As measured, AlF3 (R-3c) has a band gap of 11.0 eV (approximate value). At the DFT-HSE06 level, t-AlF3 shows a calculated VBM–CBM gap of 10.03 eV. Measurements on Ca3WO6 (P21/c) find a band gap of 3.6 eV (powder, diffuse reflectance). At the DFT-HSE06 level, Ca3WO6 (calcium tungsten oxide) in R-3 shows a calculated VBM–CBM gap of 4.90 eV. According to DFT-HSE06, ErAgW2O8 (erbium silver tungsten oxide) in C2/m (remark: 4f levels left out) has a calculated VBM–CBM gap of 4.59 eV. According to r2SCANh, BaTi3Nb4O17 (barium titanium niobium oxide) in Cmcm has a calculated VBM–CBM gap of 3.60 eV. According to DFT-r2SCAN, ordered Zr0.5Ti0.5As in P-3m1 has a calculated VBM–CBM gap of 0.00 eV. At the DFT-HSE06 level, ordered Hg0.5Zn0.5BeSe2 in I-42m shows a calculated VBM–CBM gap of 2.40 eV. According to DFT-HSE06, CaDy2S4 (calcium dysprosium sulfide) in I-42d (remark: 4f levels left out) has a calculated VBM–CBM gap of 3.07 eV. According to DFT-HSE06, Y2ScN3 (yttrium scandium nitride) in P-3m1 has a calculated VBM–CBM gap of 0.99 eV. According to DFT-HSE06, Li5BiS4 in P2/m has a calculated VBM–CBM gap of 2.82 eV. At the DD-r2SCANH with spin-orbit coupling level, AgZn2InTe4 (silver zinc indium telluride) in I-42m shows a calculated VBM–CBM gap of 1.44 eV. At the r2SCAN+U level, Cu2MoO4 in Fddd shows a calculated VBM–CBM gap of 1.70 eV. At the DFT-HSE06 level, spinel Y2CdTe4 in Fd-3m shows a calculated VBM–CBM gap of 0.70 eV. According to DFT-HSE06, CaBeO2 in P212121 has a calculated VBM–CBM gap of 7.14 eV. At the DFT-HSE06 level, SmGaO3 in Pnma (remark: 4f levels left out) shows a calculated VBM–CBM gap of 5.75 eV. According to DD-RSH-CAM with spin-orbit coupling, stannite-type CuZn2InS4 has a calculated VBM–CBM gap of 2.70 eV. According to DFT-HSE06, ZnSiAsP in I212121 has a calculated VBM–CBM gap of 1.79 eV. According to DD-r2SCANH with spin-orbit coupling, ordered Sr0.5Ca0.5O2 in C2 has a calculated VBM–CBM gap of 6.96 eV. At the DFT-HSE06 level, NaSi2N3 in Cmc21 shows a calculated VBM–CBM gap of 5.81 eV. According to r2SCANh, RbNb3O6(TeO3)2 in Pbcm has a calculated VBM–CBM gap of 3.75 eV. According to DFT-r2SCAN, Mg(BF4)F in C2/c has a calculated VBM–CBM gap of 8.49 eV. According to r2SCAN0, Rb3YF6 in P21/c has a calculated VBM–CBM gap of 9.66 eV. At the DFT-HSE06 level, Ca3Bi2Te6 (calcium bismuth telluride) in R-3m shows a calculated VBM–CBM gap of 1.59 eV. When AgAlTe2 (I-42d) is measured, the band gap is 2.35 eV. According to DD-r2SCANH with spin-orbit coupling, AgAlTe2 (silver aluminum telluride) in I-42d has a calculated VBM–CBM gap of 2.22 eV. When MgGeO3 (Pbca) is measured, the optical gap is 5.68 eV (polycrystal, 295 K, diffuse reflectance). According to r2SCANh, ilmenite-type MgGeO3 in R-3 has a calculated VBM–CBM gap of 5.92 eV.